{"formula": "LiGaS₂", "sg": "C2", "xc": "PBE+D3(BJ)", "cell volume per atom [Å³ per atom]": 19, "experiment": "LiGaS2 (Pna21): volume = 19.90 Å³/atom (diffraction)"}
{"formula": "Tl₂AgTiF₆", "sg": "Fm3̄m", "xc": "SevenNet-l3i5 (machine-learned potential)", "cell volume per atom [Å³ per atom]": 21}
{"formula": "CaSnO3", "sg": "R-3", "xc": "r²SCAN", "cell volume per atom [Å³ per atom]": 13, "experiment": "volume = 13.29 Å³/atom (diffraction)"}
{"formula": "Al", "sg": "Fm-3m", "xc": "PET-OMAD-S (machine-learned potential)", "cell volume per atom [Å³ per atom]": 16, "experiment": "volume = 16.60 Å³/atom (diffraction)"}
{"formula": "Cu₃TaTe₃Se", "sg": "R3m", "xc": "PET-OMat-S+D3(BJ) (machine-learned potential)", "cell volume per atom [Å³ per atom]": 24}
{"formula": "In₃AlTeSe₃", "sg": "P3m1", "xc": "PBE+D3(BJ)", "cell volume per atom [Å³ per atom]": 29}
{"formula": "Pb₂SSe", "sg": "R3̄m", "xc": "GGA-PBE", "cell volume per atom [Å³ per atom]": 28}
{"formula": "PtS₂", "sg": "P3̄m1", "xc": "PBE+D3(BJ)", "cell volume per atom [Å³ per atom]": 17, "experiment": "volume = 18.26 Å³/atom (diffraction)"}
{"formula": "CuIr", "sg": "P4/mmm", "xc": "revPBE", "cell volume per atom [Å³ per atom]": 14}
{"formula": "NiAl", "sg": "R3̄m", "xc": "GGA-PBE", "cell volume per atom [Å³ per atom]": 12, "experiment": "NiAl (Pm-3m): volume = 11.96 Å³/atom (diffraction)"}
{"formula": "zincblende CdO", "xc": "SCAN", "cell volume per atom [Å³ per atom]": 16, "experiment": "CdO (Fm-3m): volume = 12.95 Å³/atom (diffraction)"}
{"formula": "VSe₂", "sg": "P3̄m1", "xc": "PBE+D3(BJ)", "cell volume per atom [Å³ per atom]": 19}
{"formula": "MoSeTe", "sg": "P3m1", "xc": "DFT-LDA", "cell volume per atom [Å³ per atom]": 22}
{"formula": "AlGa₃Sb₂As₂", "sg": "Fmm2", "xc": "GGA-PBE", "cell volume per atom [Å³ per atom]": 27}
{"formula": "ZrTaC₂", "sg": "R3̄m", "xc": "GGA-PBEsol", "cell volume per atom [Å³ per atom]": 12}
{"formula": "half-Heusler VCoSn", "xc": "GGA-PBE", "cell volume per atom [Å³ per atom]": 16}
{"formula": "Li₄Br₃Cl", "sg": "Pm3̄m", "xc": "r²SCAN", "cell volume per atom [Å³ per atom]": 20}
{"formula": "In₄P₃As", "sg": "Amm2", "xc": "GGA-PBEsol", "cell volume per atom [Å³ per atom]": 26}
{"formula": "CdMg₄ZnO₆", "sg": "P1", "xc": "GGA-PBEsol", "cell volume per atom [Å³ per atom]": 13}
{"formula": "SnO2", "sg": "P6222", "xc": "GGA-PBE", "cell volume per atom [Å³ per atom]": 23, "experiment": "SnO2 (P42/mnm): volume = 11.92 Å³/atom (diffraction)"}
{"formula": "Al2PAs", "sg": "P1", "xc": "GGA-PBE", "cell volume per atom [Å³ per atom]": 22}
{"formula": "Hf₂PtCu", "sg": "P4/mmm", "xc": "MACE-MPA-0 (machine-learned potential)", "cell volume per atom [Å³ per atom]": 18}
{"formula": "CeNiAs", "sg": "P6₃/mmc", "xc": "GGA-PBEsol", "cell volume per atom [Å³ per atom]": 19}
{"formula": "SiGeN2O", "sg": "P21", "xc": "GGA-PBE", "cell volume per atom [Å³ per atom]": 13}
{"formula": "Ge₃SiO₈", "sg": "P2/m", "xc": "GGA-PBEsol", "cell volume per atom [Å³ per atom]": 9}
{"formula": "Janus SnSSe", "xc": "PBE+D3(BJ)", "cell volume per atom [Å³ per atom]": 24}
{"formula": "OsRuAs₄", "sg": "P2/m", "xc": "GGA-PBE", "cell volume per atom [Å³ per atom]": 17}
{"formula": "Cd₄STe₃", "sg": "Pm", "xc": "GGA-PBE", "cell volume per atom [Å³ per atom]": 33}
{"formula": "HfSnO₄", "sg": "I4₁md", "xc": "MACE-MPA-0 (machine-learned potential)", "cell volume per atom [Å³ per atom]": 13}
{"formula": "Ta2NbVO10", "sg": "Pm", "xc": "GGA-PBE", "cell volume per atom [Å³ per atom]": 17}
{"formula": "InAlPSb", "sg": "P3m1", "xc": "GGA-PBE", "cell volume per atom [Å³ per atom]": 28}
{"formula": "AuNiPdSn", "sg": "P3m1", "xc": "WC", "cell volume per atom [Å³ per atom]": 18}